BiSb3Se2Te4, sheet, -0.8% uniaxial strain in its plane, at right angles to a shortest lattice vector by DFT-PBEsol -> ionization energy 5.00 eV
VNb2CN2 (space group C2/m), at 8 GPa by DFT-PBE -> calculated E_g 0.00 eV
PbSrTi2O6 (lead strontium titanium oxide) (space group No. 99), on the lattice of BaSrTi2O6 by DFT-PBEsol (remark: doubtful) -> electron effective mass m* 0.72 mₑ
Pt6PbSb (platinum lead antimonide) (space group No. 123) by DFT-PBE -> lattice parameter a 4.117 angstrom, c 8.170 angstrom, ρ 17.98 g/cm^3, avg. NN distance r_NN 2.872 angstrom, shortest center-to-vertex distance in the Pt coordination polyhedron 2.859 angstrom, first-shell Pt bond distance (max.) 2.941 angstrom
CuO (space group P42/mmc), +1% uniaxial strain along [100] by DFT-PBE -> c 5.146 angstrom, ρ 5.844 g/cm^3, avg. NN distance r_NN 1.960 angstrom, shortest center-to-vertex distance in the O coordination polyhedron 1.958 angstrom, first-shell O bond distance (max.) 1.967 angstrom, average transverse strain -0.246 % [observed: unstrained CuO (tenorite, C2/c): density 6.509 g/cm³ (X-ray)]
SiO2 (space group P6222), +1% uniaxial strain along [0001], other dimensions held by DFT-PBE -> electron effective mass m* 0.52 mₑ [observed: SiO2 (amorphous): electron mass 0.5 m_e (film, tunnelling effective mass, thermally grown thin oxide, Fowler-Nordheim tunnelling)]
MgGaAlSe4 (magnesium gallium aluminum selenide) (space group No. 82) by r2SCAN+D4 -> cell volume per atom 25.2 A^3/atom
SnZrS2 (tin zirconium sulfide) (space group No. 166), at 0.5 GPa by DFT-PBEsol -> lattice parameter a 3.455 angstrom, c 24.71 angstrom, ρ 5.345 g/cm^3, avg. NN distance r_NN 2.719 angstrom, shortest center-to-vertex distance in the S coordination polyhedron 2.554 angstrom, first-shell S bond distance (max.) 2.554 angstrom
bismuth triselenide (Bi2Se3), freestanding sheet by DFT-HSE06 -> calculated minimum vertical band gap 1.798 eV
CrFeAlSb (space group P21), +2% uniaxial strain along [001] by optB86b-vdW -> magnetic moment per atom 0.98 μ_B/atom
antimony tritelluride (Sb2Te3) (space group No. 166), -4.5% biaxial strain in the (0001) plane by PBE+D3(BJ) (remark: without LO-TO splitting) -> highest optical phonon frequency at Γ 180 cm-1 [observed: unstrained Sb2Te3 (rhombohedral layered tetradymite type, R-3m): highest zone-centre phonon 165.3 cm⁻¹ (single crystal, 300 K, Raman spectroscopy)]
ordered Sc0.5In0.5N (space group No. 166), -1% biaxial strain in the (0001) plane by DFT-HSE06 -> calculated minimum vertical band gap 2.645 eV